DFT (r2SCAN) gives Pb2ZrTaO6 (#123) a N(E) within ~0.2 eV of EF of 0.320 states/eV per atom.

optB88-vdW gives Mg2LaNbO6 (#225) (remark: doubtful: the gap is so narrow that the bands may be inverted) a harmonic mean of the directional hole effective masses of 0.766 m_0.

DFT (LDA) predicts that ScAlO3 (#161) has a volume per atom of 9.4 Å³/atom. Experimentally, ScAlO3 (Pnma) has a volume of 9.30 Å³/atom (293 K, diffraction).

DFT (PBE) predicts that Mg2CdZnO4 (P3m1) (+3.6% biaxial strain in the (11-20) plane, other dimensions held) (remark: doubtful) has a direction-averaged optical dielectric constant of 4.563 and a zero-frequency electronic refractive index (directional average) of 2.136.